compound  space group  case  experiment  method  remark  result
Na2LiNi3O6  P-1, no. 2  -  -  r2SCAN+U+rVV10  -  net magnetization 0.0 Bohr magnetons per atom
CaMg3Cd12Te16  I-43m, no. 217  (110) surface plane  -  r²SCAN  -  γ_surf 0.3 J m⁻²
CaTi5O11  Pnma, no. 62  -  -  r²SCAN  -  mass per unit volume 3.75 g/cm³; ΔE vs. competing phases 1 meV per atom; E_coh per atom 6.70 eV per atom
RbSn4O8  I4/m, no. 87  -  -  r²SCAN  -  bulk modulus K 115 GPa
TlYSe2  R-3m, no. 166  -  -  r2SCAN+rVV10  -  modulus of elasticity in shear 27 GPa; Young's modulus (Y) 67 GPa
BiScS3  R3c, no. 161  (11-20) surface plane, slab: large  -  the study of adsorption in HSE06+D4 (starting from r2SCAN+rVV10's structures)  -  energy of adsorption of H2O from the D4-corrected HSE06 hybrid functional -1.38 eV
PaHfTc2  Fm-3m, no. 225  (100) surface plane  -  r2SCAN+rVV10  -  γ_surf 2.1 J m⁻²
BiScO4  C2/c, no. 15  (11-1) surface plane  -  r²SCAN  may be polar  γ_surf 1.1 J m⁻²
Tl2MgSnS4  I-42m, no. 121  -  -  HSE  -  computed band-gap energy 1.4 eV
HfPd7P2  I4/mmm, no. 139  (116) surface plane  -  r²SCAN  -  work function φ 4.9 eV
KAlTe2  I4/mcm, no. 140  (211) surface plane  -  r2SCAN+rVV10  -  γ_surf 0.4 J m⁻²
BaSrSiS4  P21/m, no. 11  -  -  r²SCAN  -  mass per unit volume 3.47 g/cm³; ΔE vs. competing phases -14 meV per atom; E_coh per atom 4.77 eV per atom
DyPdAl  P-62m, no. 189  -  -  r²SCAN  -  cell volume per atom 20 Å³ per atom
RbTmBr4  C2/c, no. 15  (33-1) surface plane  -  r2SCAN+rVV10  -  γ_surf 0.2 J m⁻²
NiZr2N2  I4/mmm, no. 139  -  -  r²SCAN  -  net magnetization 0.0 Bohr magnetons per atom
Tl2HgSiTe4  I-42m  -  -  r²SCAN  -  formation energy from the elements -0.3 eV per atom
Ba2TiO4  I4/mmm  -  Ba2TiO4 (P21/c): volume = 17.61 Å³/atom (diffraction)  r²SCAN  -  cell volume per atom 15 Å³ per atom
alpha-AgSO4  C2/c, no. 15  -  -  r2SCAN+rVV10  -  formation energy from the elements -1.1 eV per atom
Bi14MoO24  P1  -  -  G0W0 with spin-orbit coupling  -  computed band-gap energy 3.8 eV
Ti3VN  P2/m, no. 10  -  -  r²SCAN  -  net magnetization 0.3 Bohr magnetons per atom
Ba3SnO4  P21/c  (101) surface  -  r²SCAN  -  γ_surf 0.5 J m⁻²
K2MnO4  Pnma, no. 62  (011) surface plane  -  r²SCAN  -  γ_surf 0.3 J m⁻²
ordered Mg0.75Zn0.25S  P-43m, no. 215  -  -  HSE  -  computed lowest direct bandgap 4.16 eV
ordered GaSb0.125As0.875  F-43m, no. 216  -  -  r2SCAN+rVV10  -  formation energy from the elements -0.4 eV per atom